Crystal; Symmetry; experiment; Functional; Result
CaAlOsO5; C2/c; -; r2SCAN+rVV10; "largest atomic moment 1.21 μB; magnetisation 0.00 T; lead of parallel spins over the best other order -216 meV per magnetic atom"
TlLaCu2O4; P4/mmm; -; r2SCAN+rVV10; theoretical band gap 0.20 eV
ThAuIn; P6_3mc; -; r²SCAN; theoretical band gap 0.18 eV
CeRhAs; P6_3mc; CeRhAs (Pnma): volume = 19.92 Å³/atom (diffraction); r²SCAN; volume 20.1 Å³ per atom
(C4H8O2)(C2Cl2); C2/m; -; r2SCAN+D4; volume 11.4 Å³ per atom
K2PdAs2; Cmcm; -; r²SCAN; "density 4.14 g/cm³; cohesive energy 2.75 eV/atom; states at Fermi level 0.651 per eV per atom"
LiAlF4 (lithium tetrafluoroaluminate); P2/c; -; r²SCAN; net magnetic moment 0.00 μB per atom
RbYTe2; P63/mmc; -; r²SCAN; formation energy -1.66 eV per atom
KAgBr4; P2_1/c; -; r2SCAN+rVV10; "density 4.21 g/cm³; cohesive energy 2.46 eV/atom"
Cu3O4; Imma; -; r²SCAN; volume 9.9 Å³ per atom
Na2Ni5Co2O14; C2; -; r2SCAN+rVV10; volume 10.2 Å³ per atom
NaTcO4; I-42m; -; r²SCAN; "shear modulus 11.3 GPa; Young's modulus 30 GPa"
BaFe2Te4; I4/m; -; r2SCAN+rVV10; "density 5.84 g/cm³; energy above competing phases 36 meV/atom; cohesive energy 3.80 eV/atom"
Tl4BaSBr4; I4/mmm; -; r²SCAN; net magnetic moment 0.00 μB per atom
Zn2PdO3; P2/m; -; r²SCAN; formation energy -1.22 eV per atom
Tl2SiTeO6; R3; -; r2SCAN+rVV10; formation energy -1.62 eV per atom
MnO(OH) (manganese oxyhydroxide); Cm; MnO(OH) (phase not stated): density = 4.3 g/cm³; LDA; density 4.29 g/cm³
Ti3Pt4Sb4; I-42m; -; HSE06; theoretical band gap 1.43 eV
Ca2LuRuO6; P1; -; r²SCAN; "largest atomic moment 1.56 μB; magnetisation 0.00 T; lead of parallel spins over the best other order -20.9 meV per magnetic atom"
CrPtAu; P4mm; -; GGA-PBE; theoretical band gap 0.00 eV
Sc2Si; Pnma; -; r²SCAN; formation energy -0.66 eV per atom
PbB26O40; C2; -; HSE06; theoretical band gap 4.81 eV
Cs2NaGaI6; Fm-3m; -; r2SCAN+rVV10; "density 4.58 g/cm³; energy above competing phases 97 meV/atom; cohesive energy 2.61 eV/atom"
GdOF (gadolinium oxyfluoride); Pnma; -; r²SCAN; "largest atomic moment 6.86 μB; magnetisation 0.00 T; lead of parallel spins over the best other order -2 meV per magnetic atom"